DFT results

formula & symmetry & case & method & remark & result & lab value \\
\hline
MnSeTe & P21/c & +2.4% uniaxial strain along [001] & PBEsol & - & net magnetic moment μ 0.3 Bohr magnetons per atom & - \\
CaCu5-type Ni$_5$Y & - & +3% biaxial (0001) strain at constant perpendicular cell length & MACE-MPA-0 (machine-learned potential) & - & strain energy 24.11 meV/atom; half-trace of the in-plane stress tensor (compression negative) 8.647 GPa & - \\
tetragonal ordered SnS$_{0.5}$Se$_{0.5}$ & #123 & - & SevenNet-0 (machine-learned potential) & - & atomic volume 26 Å^3/atom & - \\
trigonal ordered HgS$_{0.5}$Se$_{0.5}$ & #156 & - & PBEsol+D3(BJ) & - & atomic volume 27 Å^3/atom & - \\
wurtzite AlN & #186 & - & PBEsol+D3 & - & CBM effective mass 0.36 m0 & - \\
3R-MoSSe & #160 & - & vdW-DF-C09 & - & calculated smallest direct gap 1.655 eV & - \\
NbRuCo2 & Pmm2 & - & PBE & doubtful: it includes the strain energy of another functional's geometry & formation energy from the elements -0.1 eV atom⁻¹ & - \\
PtPb4 & P4/nbm & at 1.5 GPa & PET-OMAD-S (machine-learned potential) & - & atomic volume 26 Å^3/atom & PtPb4 (P4/nbm) at ambient pressure: volume = 26.55 Å³/atom (diffraction) \\
PdZn3 & P-6m2 & - & CHGNet 0.3.0 (machine-learned potential) & doubtful: it relaxed to a cell whose proportions differ from the given one's by over 8% & atomic volume 15 Å^3/atom & - \\
rhombohedral Nb$_2$PbO$_6$ & #146 & +1.5% biaxial (0001) strain at constant perpendicular cell length & PBEsol & doubtful & harmonic average of the effective mass of holes over crystal directions 2.260 m0 & - \\
KRbSn2I6 & P4/mmm & - & PET-OMat-S (machine-learned potential) & - & formation energy from the elements -1.0 eV atom⁻¹ & - \\
baddeleyite (ZrO$_2$) & - & (001) plane strained biaxially by +1.5% & PBEsol & doubtful & CBM effective mass 1.47 m0 & - \\
orthorhombic CsNO & #38 & - & LDA & - & lowest zone-center optical phonon frequency (negative if imaginary) 129.3 cm⁻¹ & - \\
hexagonal InTe & #194 & - & PBE+D3(BJ) & - & calculated bandgap 0.2 eV & InTe (P63/mmc): band gap = 1.8 eV (film, 2 layers, scanning tunnelling spectroscopy) \\
tetragonal VNbO$_4$ & #109 & - & r2SCAN & - & net magnetic moment μ 0.3 Bohr magnetons per atom & - \\
TaRu & P4/mmm & - & PBEsol & - & bulk modulus 273 GPa & - \\
rhombohedral MoZrN$_2$ & #166 & - & PBE & - & cell length a 3.197 Å; unit-cell edge length c 15.05 Å; mass density 8.048 g/cm^3; ⟨d$_{NN}$⟩ 2.228 Å; shortest bond length from Zr to its first coordination sphere 2.238 Å; longest Zr bond length in the first coordination shell 2.238 Å & - \\
tetragonal ordered K$_{0.5}$Na$_{0.5}$TaS$_3$ & #123 & - & PBEsol & - & atomic volume 22 Å^3/atom & - \\
tetragonal Zr$_2$PbCaO$_6$ & #123 & - & PBEsol & doubtful & harmonic average of the effective mass of holes over crystal directions 1.786 m0 & - \\
hexagonal CoMg$_2$ & #180 & - & PBEsol & - & near-Fermi-level density of states (DOS, window half-width ≈ 0.4 eV) 0.651 states/eV per atom; spin polarization around the Fermi energy -32.59 %; max. atomic spin moment m$_s$ 1.088 Bohr magnetons & - \\
Ta2O5 & Pbam & - & SevenNet-l3i5 (machine-learned potential) & - & relative total energy (I4/mmm phase taken as zero) -56.75 meV/atom & - \\
tetragonal MoCaS$_2$Cl & #119 & - & LDA & - & atomic volume 23 Å^3/atom & - \\
cubic ordered Si$_{0.125}$Ge$_{0.875}$ & #215 & (111) plane strained biaxially by -1.6% & GFN1-xTB (tight binding) & without LO-TO splitting & top zone-centre optical mode 325 cm⁻¹ & - \\
hexagonal SiP$_2$O$_7$ & #176 & - & PBEsol & without LO-TO splitting & top zone-centre optical mode 1260 cm⁻¹ & SiP2O7 (cubic, Pa-3): highest zone-centre phonon = 1234 cm⁻¹ (polycrystal, Ag mode, Raman spectroscopy) \\
beta-Sn$_3$N$_4$ & - & - & r2SCAN & doubtful: it includes the strain energy of another functional's geometry & relative total energy (P31c phase taken as zero) -3.58 meV/atom & - \\
h-BN & - & - & PBE+D2 & - & formation energy from the elements -1.3 eV atom⁻¹ & formation enthalpy = -254.4 kJ/mol (hexagonal, 298 K) \\
ordered MoS$_{0.5}$Se$_{1.5}$ & - & two-dimensional structure, uniaxial Δa/a$_0$ = +4% at fixed transverse dimensions, with a the shortest lattice vector & SevenNet-0 (machine-learned potential) & - & strain energy 13.44 meV/atom; in-plane uniaxial stress (+ tensile, − compressive) 3.357 N/m & - \\
monoclinic AlGaSc$_2$S$_5$O & #8 & - & PBEsol & - & Debye temperature from elastic constants 421.4 K & - \\
MgSiO3 & C2/m & +1.5% biaxial strain in the (100) plane & PBE0@PBE & - & calculated bandgap 7.2 eV & unstrained MgSiO3 (enstatite, Pbca): band gap = 8.8 eV (300 K, normal-incidence specular reflectance) \\
rhombohedral ScAlYLaO$_6$ & #146 & - & PBE & - & formation energy from the elements -3.2 eV atom⁻¹ & - \\
monoclinic TiGeO$_4$ & #14 & -1.5% uniaxial deformation along [100] & PBEsol & without LO-TO splitting & top zone-centre optical mode 800 cm⁻¹ & - \\
W3MoO12 & I4mm & +2.4% biaxial strain in the (001) plane & SevenNet-l3i5 (machine-learned potential) & - & strain energy 23.51 meV/atom; half-trace of the in-plane stress tensor (compression negative) 10.59 GPa & - \\